[r2SCAN] TlTeF5 (P1): V/N = 19 Å^3/atom; vs expt.: TlTeF5 (Pnma): volume = 17.93 Å³/atom (diffraction)
[r2SCAN] Rb2PtTe2 (No. 71): V/N = 35 Å^3/atom
[r2SCAN] KP5 (Imm2): V/N = 29 Å^3/atom
[r2SCAN] Ho3Al2 (No. 136): V/N = 25 Å^3/atom
[r2SCAN] LaLuF6 (No. 1): V/N = 12 Å^3/atom
[r²SCAN+U] ilmenite nickel titanium trioxide: V/N = 10 Å^3/atom; vs expt.: volume = 10.11 Å³/atom (diffraction)
[r²SCAN+U+rVV10] MnH2F3(HF2) (No. 5): V/N = 11 Å^3/atom
[PBE] zinc thioindate (No. 122): V/N = 24 Å^3/atom; vs expt.: ZnIn2S4 (R3m): volume = 22.65 Å³/atom (diffraction)
[r2SCAN] KCeO2 (R-3m): V/N = 18 Å^3/atom
[r2SCAN] rhodium(III) oxide hydroxide (No. 12): V/N = 9 Å^3/atom
[r²SCAN+rVV10] ordered CsI0.75Cl0.25 (No. 123): V/N = 44 Å^3/atom
[r²SCAN+rVV10] wurtzite-stannite copper zinc silicon selenide: V/N = 21 Å^3/atom